Compound	Space group	Case	Functional	Volume [Å³ per atom]	experiment
potassium sodium magnesium antimonide KNa3Mg4Sb4	#107	-	PET-OMAD-S (machine-learned potential)	28.1	-
zinc blende aluminium arsenide	#216	-	GGA-PBEsol	22.9	volume = 22.67 Å³/atom (diffraction)
defect chalcopyrite zinc selenogallate	-	-	LDA	22.8	-
zinc blende indium monophosphide	#216	-	LDA	24.6	volume = 25.41 Å³/atom (diffraction)
antifluorite dipotassium selenide	#225	-	PW91	38.2	volume = 37.69 Å³/atom (diffraction)
L12 CuPt3	-	-	PET-OMat-S (machine-learned potential)	14.7	-
Sr2AsI	#166	-	PET-OMat-S+D3(BJ) (machine-learned potential)	34.9	-
tantalum niobium nitride TaNb2N3	#189	-	MACE-MPA-0 (machine-learned potential)	10.9	-
cubic boron monoarsenide	-	at 12 GPa	PET-OMAD-S (machine-learned potential)	12.6	BAs (F-43m) at ambient pressure: volume = 13.63 Å³/atom (diffraction)
hcp elemental magnesium	#194	-	GGA-PBEsol	22.5	volume = 23.24 Å³/atom (diffraction)
rock-salt KCl	Fm-3m	-	LDA	28.3	volume = 30.94 Å³/atom (diffraction)
rock-salt LiCl	Fm-3m	at 4 GPa	PET-MAD-S 1.6+D3(BJ) (machine-learned potential)	14.8	LiCl (Fm-3m) at ambient pressure: volume = 17.00 Å³/atom (diffraction)